How well do first-principles methods describe K2BeF4 (Pnma)?

Volume: lab: 14.41 Å³/atom (diffraction) | calculated: DFT-PBEsol 14.46 Å³/atom; r2SCAN0 14.15 Å³/atom; DFT-r2SCAN 14.32 Å³/atom; r2SCAN+rVV10 13.95 Å³/atom